Calculations on pyrochlore Y2Ti2O7 in Fd-3m with r2SCAN+rVV10 (remark: without LO-TO splitting) yield an ω_max(Γ) of 792 cm⁻¹.
Calculations on half-Heusler SnCoTi with PET-OMATPES (a learned potential that was trained on r2SCAN), at its own relaxed structure and not DFT's yield a ΔH_f of -0.29 eV/atom.
With rVV10, we obtain for Ba3ThSe7 in Imm2 a ΔH_f of -1.66 eV/atom.
As measured, TiO2 (P42/mnm) has a shear modulus of 110 GPa (rutile, 298 K), a Young's modulus of 284.2 GPa (density 4250 kg/m3, read from graph), a Poisson's ratio of 0.28 (296 K, purity 99.6%, sample density 4.01 g/cm3), a C11 of 271.4 GPa (rutile, single crystal, 298 K, adiabatic), a C12 of 177.96 GPa (rutile, single crystal, 298 K) and a C13 of 150 GPa (rutile). With PBE0, we obtain for rutile titania a rigidity modulus μ of the isotropic aggregate of 127 GPa, an E_iso of 325 GPa, an aggregate Poisson's ratio of 0.277, a single-crystal elastic constant C11 of 304 GPa, a single-crystal elastic constant C12 of 196 GPa and a single-crystal elastic constant C13 of 173 GPa.
When CuBaTeF (P4/nmm) is measured, the band gap is 2.3 eV. With HSE06, corrected for spin-orbit coupling, we obtain for tetragonal CuBaTeF in P4/nmm a calculated direct band gap of 1.80 eV.
As measured, Na3AlF6 (P21/c) has a static permittivity of 6 (bulk value). Calculations on Na3AlF6 in P21/c with revPBE+D3 yield a static relative permittivity of 6.5.
Experiment gives Co2SiO4 (Pnma) a longitudinal speed of sound of 7.004 km/s (olivine, single crystal, 298 K, Hill average of single-crystal constants, resonance), a transverse speed of sound of 3.63 km/s (olivine, 298 K, Hill average from measured single-crystal elastic constants, resonance) and a Debye temperature of 548 K (single crystal, from elastic constants, mean sound speed from measured single-crystal elastic constants). Calculations on orthorhombic cobalt(II) orthosilicate in Pnma with r2SCAN yield a longitudinal elastic wave velocity of 7.02 km s⁻¹, a transverse acoustic velocity of 3.63 km s⁻¹ and a Θ_D of 551 K.
In experiments on LiGaS2 (Pna21), the optical gap is 4.02 eV (at 80 K, from a Tauc plot of absorption, on a single crystal). With HISS, we obtain for β-NaFeO2-type lithium gallium sulfide (structure from r2SCAN relaxation) a calculated direct band gap of 4.80 eV.
In the lab, MnS2 (Pa-3) shows a band gap of 2.0 eV (approximate value quoted from Zhou et al.). Calculations on pyrite-type manganese disulfide with LAK yield a calculated energy gap of 1.62 eV.
Experiment gives CsBr (Pm-3m) a band gap of 7.3 eV (CsCl type, mostly low-temperature values). Calculations on CsCl-type CsBr in Pm-3m (on the r2SCAN+rVV10 structure) with r2SCAN+rVV10 with independent particles and HSE06's gap, where absorption reaches 1 per μm yield a calculated optical band gap energy of 5.79 eV.
As measured, Ca (Fm-3m) has a shear modulus of 7.9 GPa (α (A1), 298 K), a Young's modulus of 19.6 GPa (α (fcc)), a Poisson's ratio of 0.31 (polycrystal, 295 K), a C11 of 22.8 GPa (single crystal) and a C12 of 18 GPa. With RPBE, we obtain for fcc Ca in Fm-3m a rigidity modulus μ of the isotropic aggregate of 8.29 GPa, an E_iso of 21.2 GPa, an aggregate Poisson's ratio of 0.279, a single-crystal elastic constant C11 of 21.0 GPa, a single-crystal elastic constant C12 of 13.5 GPa and a single-crystal elastic constant C13 of 13.5 GPa.
When SrO (Fm-3m) is measured, the zone-centre LO phonon is 472 cm⁻¹. With BLYP, we obtain for rock salt strontia a highest zone-center phonon frequency with LO-TO splitting of 441 cm⁻¹ and a longitudinal optical phonon frequency at the Γ point of 441 cm⁻¹.
Calculations on triclinic silver dimolybdate in P-1 (using the r2SCAN-rVV10 relaxed structure) with r2SCAN yield a clamped-ion dielectric permittivity ε(∞) of 5.70.
In experiments on SnTiCo2 (Fm-3m), the ordered moment is 1.03 μB (for Co, Moment per Co). With RPBE, we obtain for Heusler SnTiCo2 a spin magnetic moment of Co of 1.10 μB and a spin magnetic moment of Ti of 0.09 μB.
Measurements on Ba5B3O9F (Pnma) find an optical gap of 5.42 eV (orthorhombic, Sr5(BO3)3F type, single crystal, 80 K, optical absorption). With G₀W₀@HSE06, we obtain for orthorhombic Ba5B3O9F in Pnma (structure from r2SCAN relaxation) a calculated direct band gap of 7.07 eV.
Experimentally, Ba2RbP5O15 (Pc) has a volume of 14.94 Å³/atom (173 K, diffraction). Calculations on monoclinic Ba2RbP5O15 in Pc with revTPSS yield a cell volume per atom of 15.5 Å3/atom.
With revPBE, we obtain for CaPtO3 in Cmcm a calculated direct band gap of 1.28 eV.
When Ag5IO6 (R-3c) is measured, the band gap is 1.4 eV (optical). Calculations on rhombohedral silver orthoperiodate in R-3c with vdW-DF-cx yield a calculated direct band gap of 0.12 eV.
Calculations on spinel Rh2CuS4 in Fd-3m with BEEF-vdW yield a net magnetic moment μ of 0.00 μB per atom.
With r2SCAN+D3, we obtain for orthorhombic CoLuC2 in Amm2 a spin magnetic moment of Co of 0.00 μB.
Experimentally, CdSe (P63mc) has a band gap of 1.74 eV (α, 298 K). With r2SCANh, we obtain for hexagonal cadmium selenide a calculated direct band gap of 1.64 eV.
Experimentally, HgIn2Te4 (I-4) has a band gap of 0.86 eV (defect chalcopyrite (uncertain), 298 K). Calculations on defect chalcopyrite HgIn2Te4 in I-4 with HSEsol yield a calculated energy gap of 1.28 eV.
In the lab, HoVO4 (I41/amd) shows a bulk modulus of 143 GPa (powder, high-pressure X-ray diffraction in argon). With HSE06, we obtain for HoVO4 in I41/amd a bulk modulus of 143 GPa.
As measured, CuPbAsS3 (Pmn21) has a band gap of 1.33 eV (295 K). Calculations on seligmannite (CuPbAsS3) with revPBE+D3 yield a calculated direct band gap of 0.78 eV.
Experimentally, Co2Nb (Fd-3m) has a volume of 12.95 Å³/atom (diffraction). With PBE, we obtain for C15 Co2Nb in Fd-3m a cell volume per atom of 12.7 Å3/atom.
Calculations on Mg3Cd in P63/mmc with r2SCAN+rVV10 yield a cohesive energy E_coh of 1.77 eV/atom.
As measured, Mg (P63/mmc) has a = 3.21, c = 5.21 Å (hcp, 298 K). Calculations on hcp Mg in P63/mmc with BLYP yield a unit cell dimension a of 3.218 Å and a cell length c of 5.231 Å.
In experiments on NiNb2O6 (Pbcn), the volume is 11.16 Å³/atom (diffraction). With revTPSS, we obtain for columbite-type nickel niobate a cell volume per atom of 11.1 Å3/atom.
Experiment gives B6O (R-3m) a bulk modulus of 181 GPa. Calculations on rhombohedral boron suboxide in R-3m with rVV10 yield a bulk modulus of 227 GPa.
Experiment gives Mg2Pb (Fm-3m) a bulk modulus of 38.6 GPa (Voigt average from measured stiffnesses). With optB86b-vdW, we obtain for antifluorite magnesium plumbide a bulk modulus of 37 GPa.
In the lab, HoIr (Pm-3m) shows a volume of 19.36 Å³/atom (diffraction). With PBEsol, we obtain for HoIr in Pm-3m a cell volume per atom of 19.0 Å3/atom.
In experiments on Na2SO3 (P-3), the formation enthalpy is -1100.8 kJ/mol (298 K). Calculations on Na2SO3 in P-3 with PBEsol yield a ΔH_f of -1.73 eV/atom.